VAgO3 in R-3 by HSE06 -> atomic volume 12 Å³/atom [experiment: VAgO3 (C2/c): volume 14.08 Å³/atom (diffraction)]
Pb5Sn3Rh4 in P-43m by r2SCAN-L -> atomic volume 24 Å³/atom